First-principles data

Crystal	Symmetry	System	Method	Result	lab value
4H-stannic sulfide	-	-1% uniaxial strain parallel to [11-20]	mTASK	median of the optical transition energies 7.324 eV	-
VCo3	Pm-3m, #221	-	DFT (PBEsol)	V/N 10.4 A^3/atom	VCo3 (P6/mmm): volume = 11.21 Å³/atom (diffraction)